First-principles data

formula; space group; system; method; volume [A^3/atom]; measured
trigonal AgSn₂Bi₃; P3m1; -; r2SCAN+rVV10; 31.6; -
monoclinic AgAuSe; C2/m; -; r²SCAN; 23.0; -
monoclinic LaCu₂Au₄; P2₁/c; -; r²SCAN; 18.3; -
orthorhombic Mg₂TiNbO₅N; Pbca; -; r²SCAN; 10.9; -
rhombohedral AlTiN; R3m; -; r²SCAN; 12.6; -
rhombohedral La₃Th₃PaO₁₃; R3̄; -; r²SCAN; 15.7; -
SrMo2O6; P4/m; -; r²SCAN; 12.9; -
hexagonal La₅RuPb₃; P6₃/mcm; -; r²SCAN; 32.4; -
VPd2; Immm; -; r²SCAN; 14.4; volume = 14.18 Å³/atom (diffraction)
trigonal Mn₂RhTe₆; P3̄1m; -; r2SCAN+rVV10; 25.8; -
MnPdTeO6; P312; -; r2SCAN+U; 11.3; -
YBiIrO5; C2/m; -; r2SCAN+rVV10; 13.6; -
monoclinic Bi₂GeSe₅; P2₁/c; -; r²SCAN; 31.1; -
rhombohedral Zn₂ZrO₄; R3̄m; -; r²SCAN; 11.6; -
rhombohedral LiBe₃ZnAs₃; R3m; NSP calculation; r²SCAN; 15.7; -
rhombohedral ordered AlGeTe₀.₅Se₀.₅; R3m; -; r2SCAN+rVV10; 26.1; -
cubic Ba₃Mo₂As₄; P4̄3m; -; r²SCAN; 30.9; -
Fe5AlGeSi3; R3m; -; r²SCAN; 10.6; -
trigonal YTiN₂; P3; -; r²SCAN; 12.6; -
tetragonal Ti₂V₅Al; P4/mmm; -; GGA-PBEsol; 14.2; -
triclinic Mo₃O₅; P1̄; -; r2SCAN+U; 12.6; -
hexagonal MoGaB; P6̄m2; -; r²SCAN; 12.8; -
orthorhombic W₆Ge; Pmmm; -; r²SCAN; 15.7; -
orthorhombic Ta₃N₅; -; -; r2SCANh; 12.7; volume = 12.82 Å³/atom (diffraction)